Simulation summary

| formula | space group | system | method | calculated bandgap [eV] | measured |
|---|---|---|---|---|---|
| LaPd2Si2 | I4/mmm | (100) surface, 8.6 Å film | PBE | 0.00 | bulk LaPd2Si2 (I4/mmm): band gap = 0 eV (a metal, no gap) |
| ZrSiC2(11-20) surface | R3m | 9.9 Å film | PBE0@PBE | 2.15 | - |